Simulation summary

HSE06, as a correction to r2SCAN+rVV10 run on NiPS3 (001) [C2/m, #12] finished: HSE06 ionization potential = 6.78 eV, HSE06 electron affinity of the most stable surface = 3.84 eV; vs experimental value: NiPS3 (C2/m): ionisation energy 6.2 eV (UV photoelectron spectroscopy)
HSE06, as a correction to r2SCAN+rVV10 run on W3MoS8 (0001) [P-6m2, #187] finished: HSE06 ionization potential = 5.31 eV, HSE06 electron affinity = 4.07 eV